Simulation summary

C2H12Ga2N2 in P21/c; r2SCAN+D4; cell volume per atom 9.4 A^3/atom
Y2CoNi4Si3 in P-4m2, uniaxial [100] strain of -2%; PET-OMat-S (machine-learned potential); cell volume per atom 14.7 A^3/atom
Ba3La6CoCu2 in P-31m, P-31m-type order, 33% pairs of dissimilar atoms; MACE-MPA-0 (machine-learned potential); cell volume per atom 38.3 A^3/atom
TiMo2NiSi4 in Pm; PBEsol; cell volume per atom 13.5 A^3/atom
Cs3MnCl5 in I4/mcm; PET-OMat-S (machine-learned potential); cell volume per atom 37.2 A^3/atom
SnC6Si in Amm2; PET-OMAD-S (machine-learned potential); cell volume per atom 17.9 A^3/atom
CrRuP in Pnma, at 7.5 gigapascals; r²SCAN; cell volume per atom 12.9 A^3/atom
La2CuIrAs2O2 in P-4m2; r²SCAN; cell volume per atom 18.2 A^3/atom
RuCoCu2Al2 in Fmm2; PET-OMat-S (machine-learned potential) (remark: doubtful: it relaxed to a cell whose proportions differ from the given one's by over 8%); cell volume per atom 13.3 A^3/atom
Ni8In in I4/mmm, spins ferromagnetic; r²SCAN; cell volume per atom 11.5 A^3/atom
W2SSe2Te in P3m1, +1.6% (0001) biaxial strain; rev-vdW-DF2; cell volume per atom 21.6 A^3/atom
Cd4SSeTe2 in Fmm2; PET-OMat-S (machine-learned potential); cell volume per atom 32.0 A^3/atom
Li6TeO6 in R-3; PET-MAD-S 1.6 (machine-learned potential); cell volume per atom 9.6 A^3/atom; vs lab value: volume 9.70 Å³/atom (diffraction)
Cd3Zn2Te4Se in Cm, at 6 GPa; r²SCAN; cell volume per atom 28.0 A^3/atom
Mo3AsP2 in R32, R32-type order, 58% pairs of dissimilar atoms; r²SCAN; cell volume per atom 15.0 A^3/atom
InSbSeTe2 in R3m, at 4 gigapascals; rev-vdW-DF2; cell volume per atom 27.6 A^3/atom
V5Ga4 in I4/mmm, +1.5% (001) biaxial strain; MACE-MPA-0 (machine-learned potential); cell volume per atom 14.3 A^3/atom
Ti2WMoCo8 in P3m1; SevenNet-0 (machine-learned potential); cell volume per atom 12.2 A^3/atom
Rb2BaSiSe4 in I-42m; r²SCAN; cell volume per atom 36.6 A^3/atom
Cu4In4Se7S in Imm2, uniaxial [010] strain of -1.2%; SG4; cell volume per atom 23.5 A^3/atom
KRhF6 in R-3; PBEsol; cell volume per atom 14.6 A^3/atom
Mg3Sn2ZnO6 in P4mm; rev-vdW-DF2; cell volume per atom 16.4 A^3/atom
Cu2ScInO4 in R-3m; r²SCAN; cell volume per atom 13.2 A^3/atom
Hf9Ni11 in I4/m; r²SCAN; cell volume per atom 15.4 A^3/atom
Zn2SSe in Cm, Cm-type order, 61% pairs of dissimilar atoms; LDA; cell volume per atom 20.2 A^3/atom
La3In4Ge2 in C2/m; LDA; cell volume per atom 26.1 A^3/atom
Pt7Ni in Fm-3m; r²SCAN (remark: doubtful); cell volume per atom 14.9 A^3/atom
Gd2Rh3Al in R-3m; MACE-MPA-0 (machine-learned potential); cell volume per atom 18.4 A^3/atom
Ni2CuSn2 in P3m1; PET-OMat-S (machine-learned potential); cell volume per atom 16.1 A^3/atom
nevskite (BiSe) in P-3m1, uniaxial [1-100] strain of -1.5%; r2SCAN+D3(BJ); cell volume per atom 29.9 A^3/atom; vs lab value: unstrained BiSe (Fm-3m): volume 26.87 Å³/atom (diffraction)
TiPt8 in I4/mmm, uniaxial [110] strain of -1%; PBEsol; cell volume per atom 14.8 A^3/atom; vs lab value: unstrained TiPt8 (I4/mmm): volume 14.96 Å³/atom (diffraction)
KAuPSe3 in C2/m; PBEsol; cell volume per atom 26.2 A^3/atom